- HfSi (Fm-3m): PET-OMAD-S (machine-learned potential) V/N 18.5 Å³/atom [measured: HfSi (Pnma): volume 16.97 Å³/atom (diffraction)]
- CuScCr2Se6 (R3): SevenNet-0 (machine-learned potential) V/N 20.9 Å³/atom